Calculations on tetragonal Nb2RuFe (P4/mmm) with MACE-MPA-0 (machine-learned potential) yield a bulk modulus of 201 GPa.
With PET-OMAD-S (machine-learned potential), we obtain for ScInN2 (P3m1) a bulk modulus of 139 GPa.
With MACE-MPA-0 (machine-learned potential), we obtain for orthorhombic MnPtPd2Ni4 (Pmmm) a bulk modulus of 183 GPa.
Calculations on marcasite-type RuAs2 (Pnnm) with DFT (PBEsol) yield a bulk modulus of 170 GPa.
Calculations on tetragonal Mn3Fe3Sn2N2 (P-4m2) with PET-OMat-S (machine-learned potential) yield a bulk modulus of 94 GPa.
Calculations on hexagonal BaAlSn (P-6m2) (in the unit cell of BaAlGe) with DFT (PBEsol) yield a bulk modulus of 73 GPa.
With PET-MAD-S 1.6 (machine-learned potential), we obtain for trigonal SrMg2N2 (P-3m1) a bulk modulus of 95 GPa.
With SevenNet-l3i5 (machine-learned potential), we obtain for TaNbCr2Al2C2 (P3m1) a bulk modulus of 163 GPa.
With r2SCAN meta-GGA, we obtain for cubic niobium monophosphide (Fm-3m) a bulk modulus of 177 GPa. As measured, NbP (I41md) has a bulk modulus of 207 GPa (synchrotron XRD in a diamond anvil cell).
With MACE-MPA-0 (machine-learned potential), we obtain for orthorhombic Sr2HfZrO6 (Pmm2) a bulk modulus of 142 GPa.
Calculations on Mg2ZrTiO6 (P4/mmm) with DFT (PBEsol) yield a bulk modulus of 179 GPa.
With MACE-MPA-0 (machine-learned potential), we obtain for half-Heusler ScNiBi (F-43m) a bulk modulus of 96 GPa.
Calculations on orthorhombic Sn2GeSiO8 (Cmmm) with rigid-ion Morse (force field) yield a bulk modulus of 254 GPa.
With optB88-vdW, we obtain for cubic tantalum monophosphide (Fm-3m) a bulk modulus of 181 GPa. Measurements on TaP (I41md) find a bulk modulus of 225 GPa (synchrotron XRD in a diamond anvil cell).
Calculations on cubic yttrium(III) fluoride (Pm-3m) with PET-MAD-S 1.6 (machine-learned potential) yield a bulk modulus of 81 GPa.
Calculations on YAlInN3 (P3m1) with DFT (PBEsol) yield a bulk modulus of 191 GPa.
Calculations on V4ZnC3 (P63/mmc) with MACE-MPA-0 (machine-learned potential) yield a bulk modulus of 239 GPa.
Calculations on orthorhombic TaIrV (Pnma) with DFT (PBEsol) yield a bulk modulus of 249 GPa.
With MACE-MPA-0+D3(BJ) (machine-learned potential), we obtain for Sn3S4Se2 (P3m1) a bulk modulus of 35 GPa.
Calculations on tetragonal TiMoC2 (P4/mmm) with PET-OMAD-S (machine-learned potential) yield a bulk modulus of 278 GPa.
Calculations on TiS2 (P-3m1) (on the lattice of HfS2) with PBE+D3(BJ) yield a bulk modulus of 14 GPa. Experimentally, TiS2 (P-3m1) has a bulk modulus of 45.9 GPa (by x-ray diffraction under pressure).
Calculations on tetragonal ordered Sn0.5Si0.5O2 (I-4) (in the unit cell of GeSiO4) with DFT (PBEsol) yield a bulk modulus of 27 GPa.
With r2SCAN+rVV10, we obtain for PbSO4 (Pmn21) a bulk modulus of 53 GPa. As measured, PbSO4 (Pnma) has a bulk modulus of 59 GPa (synchrotron X-ray diffraction in a diamond anvil cell).
Calculations on cubic indium mononitride (F-43m) (pressurized to 3 GPa) with DFT (PBEsol) yield a bulk modulus of 139 GPa. Experimentally, InN (wurtzite, P63mc) has a bulk modulus of 125.5 GPa (fitted with unusually high pressure derivative 12.7, angle-dispersive X-ray diffraction).